When Cu8Ag (space group I4/mmm) is calculated with DFT (r2SCAN) (remark: without LO-TO splitting), the highest zone-center phonon is 230 cm⁻¹. When LiO (space group Pnma) is calculated with DFT (PBEsol) (remark: without LO-TO splitting), the highest zone-center phonon is 876 cm⁻¹. Experimentally, LiO (P63/mmc) has a highest zone-centre phonon of 790 cm⁻¹ (powder, Raman). When monoclinic Ca5NbO6 (space group C2/m, monoclinic) is calculated with PET-OMat-S (machine-learned potential) (remark: without LO-TO splitting), the highest zone-center phonon is 429 cm⁻¹. We ran DFT (r2SCAN) on InAlP2 (space group P-4m2) (remark: without LO-TO splitting) and found that its highest zone-center phonon is 414 cm⁻¹. We ran DFT (PBEsol) on cubic MgZr3As (space group Pm-3m, cubic) (remark: without LO-TO splitting) and found that its highest zone-center phonon is 393 cm⁻¹. When monoclinic Co3Ag2Sn (space group C2/m, monoclinic) is calculated with DFT (r2SCAN) (remark: without LO-TO splitting), the highest zone-center phonon is 225 cm⁻¹. When monoclinic SrMgPO4F (space group C2/c, monoclinic) (same cell size and shape as CaMgPO4F) is calculated with DFT (PBEsol) (remark: without LO-TO splitting), the highest zone-center phonon is 1070 cm⁻¹. When HfTiNiSi3 (space group Amm2) is calculated with DFT (PBEsol) (remark: without LO-TO splitting), the highest zone-center phonon is 407 cm⁻¹. We ran r2SCAN+rVV10 on trigonal NbPt3S8 (space group P-3m1, trigonal) (remark: without LO-TO splitting) and found that its highest zone-center phonon is 349 cm⁻¹. When rhombohedral Sn2BiSbTe5 (space group R3m, rhombohedral) is calculated with rVV10 (remark: without LO-TO splitting), the highest zone-center phonon is 148 cm⁻¹. When trigonal SrLaZn3In (space group P3m1, trigonal) is calculated with DFT (PBEsol) (remark: without LO-TO splitting), the highest zone-center phonon is 180 cm⁻¹. We ran DFT (r2SCAN) on CdMg4Se4Te (space group Imm2) (remark: without LO-TO splitting) and found that its highest zone-center phonon is 318 cm⁻¹. We ran SevenNet-l3i5 (machine-learned potential) on monoclinic CaPbCdO2Br2 (space group Cm, monoclinic) (remark: without LO-TO splitting) and found that its highest zone-center phonon is 468 cm⁻¹. When trigonal NbWTiC3 (space group P3m1, trigonal) (same cell size and shape as NbWSiC3) is calculated with PET-MAD-S 1.6 (machine-learned potential) (remark: without LO-TO splitting), the highest zone-center phonon is 763 cm⁻¹. We ran DFT (PBEsol) on α-PbO2-type GeO2 (space group Pbcn) (+1.8% shear strain between [001] and [010]) (remark: without LO-TO splitting) and found that its highest zone-center phonon is 785 cm⁻¹. In experiments on unstrained GeO2 (rutile-type, P42/mnm), the highest zone-centre phonon is 873 cm⁻¹ (300 K, micro-Raman spectroscopy). When orthorhombic Ba2CuNiGe6 (space group Amm2, orthorhombic) is calculated with DFT (PBEsol) (remark: without LO-TO splitting), the highest zone-center phonon is 221 cm⁻¹. When GaAl3As2PSb (space group Pm) is calculated with hybrid DFT (HSE06) (remark: without LO-TO splitting), the highest zone-center phonon is 413 cm⁻¹. When orthorhombic TaMoIr2 (space group Cmmm, orthorhombic) is calculated with PET-OMAD-S (machine-learned potential) (remark: without LO-TO splitting), the highest zone-center phonon is 214 cm⁻¹. When tetragonal K2Cs2SSe (space group P4mm, tetragonal) is calculated with PET-OMat-S (machine-learned potential) (remark: without LO-TO splitting), the highest zone-center phonon is 189 cm⁻¹. When tetragonal B3N2P (space group I-4m2, tetragonal) is calculated with vdW-DF3-opt1 (remark: without LO-TO splitting), the highest zone-center phonon is 1028 cm⁻¹. When monoclinic SnF2Cl2 (space group P2/c, monoclinic) (under 4.5 GPa) is calculated with rVV10 (remark: without LO-TO splitting), the highest zone-center phonon is 467 cm⁻¹. When monoclinic In4N2PAs (space group Pm, monoclinic) is calculated with DFT (r2SCAN) (remark: without LO-TO splitting), the highest zone-center phonon is 499 cm⁻¹. We ran hybrid DFT (HSE06) on trigonal ScMoSnN (space group P-3m1, trigonal) (remark: without LO-TO splitting) and found that its highest zone-center phonon is 485 cm⁻¹. When monoclinic BeCdSn2SbAs3 (space group Cm, monoclinic) (biaxial ε∥ = -3.6%, (001) plane) is calculated with SG4 (remark: without LO-TO splitting), the highest zone-center phonon is 524 cm⁻¹.